Simulation summary

crystal  space group  case  functional  remark  result  expt.
CsSc2Te2  I4/mmm, no. 139  face: (0 0 1)  a learned potential, on slabs that it relaxed and DFT didn't  -  ⟨γ⟩_Wulff (MLIP-relaxed slabs, not DFT-relaxed) 0.48 J m-2; area fraction of the dominant facet family in the Wulff shape (MLIP-relaxed slabs, no DFT relaxation) 31 %; Wulff shape flatness (MLIP-relaxed slabs, no DFT relaxation) 1.82; elongation of the Wulff construction from slabs optimized with a machine learning interatomic potential but not with DFT 1; sphericity Ψ of the Wulff construction from slabs optimized with a machine-learned interatomic potential and not with DFT 0.90; {001} contribution to the surface area of the equilibrium crystal shape (ECS), from slabs optimized with an ML potential rather than DFT 31 %  -
Li8MgNi  P4/nmm  -  r2SCAN  -  total magnetic moment per atom 0.00 μ_B/atom  -
AsCuGeTe  P-3m1, no. 164  -  r²SCAN+rVV10  -  volume 23.9 A^3/atom  -
Sb8Te3  R-3m, no. 166  -  r²SCAN+D4  -  total magnetic moment per atom 0.00 μ_B/atom  -
ordered Mg0.25Zn0.75O  Cm, no. 8  -  r2SCAN  -  D_calc 5.00 g cm⁻³; E_compound − E_competing phases 25 meV per atom; energy of cohesion 4.13 eV/atom  -
CaF2-type cobalt disilicide  -  double counting: fixed, kelvin: 600, wavelength: 633  r²SCAN+DMFT at 600 K with a fixed double counting  -  band gap in the paramagnetic state (DMFT optics) 0.0 eV  -
Cu2Pb4S8Sr3  P-1, no. 2  -  r2SCAN  -  D_calc 5.77 g cm⁻³; E_compound − E_competing phases 36 meV per atom; energy of cohesion 4.01 eV/atom  -
InLiS5Zn3  P1, no. 1  substitutional P impurity at the S site (P_S)  the study of a defect (r²SCAN+rVV10, against HSE06's band edges, with one trapped carrier's self-interaction removed)  -  E_form (mid-gap Fermi level, growth conditions favoring the defect) 0.85 eV  -
AlAuB4Cd4F28  P-1, no. 2  -  HSE06  -  computed min. direct gap 3.35 eV; computed fundamental gap including spin–orbit effects 3.39 eV  -
SrTa2O6  Pbcn  -  r2SCAN  -  volume 13.4 A^3/atom  SrTa2O6 (Pnma): volume = 13.12 Å³/atom (diffraction)
C2Hf3N3Ti3  Cm, no. 8  -  r2SCAN  -  D_calc 9.44 g cm⁻³; E_compound − E_competing phases 59 meV per atom; energy of cohesion 7.18 eV/atom; electronic DOS g(EF) 0.31 per eV per atom  -
Sm2IrAg  P21/m  (001) surface, sites: 1  RPA, on RPBE's structures  relaxed again to a volume 10% larger than its try's  hydrogen adsorption energy in the random phase approximation -0.17 eV  -